Formula	Symmetry	Functional	Result	experimental value
LiCa₇Ge₃H₃	Pnma, No. 62	DFT-r2SCAN	nearest neighbours (Li–H) 2.09 Å; nearest neighbours (Ca–H) 2.46 Å; nearest neighbours (Li–Ge) 2.79 Å; nearest neighbours (Ca–Ge) 2.92 Å	-
Y2Co3Al9	C2/c	DFT-r2SCAN	volume 15.5 Å³/atom	Y2Co3Al9 (Cmcm): volume = 15.83 Å³/atom (diffraction)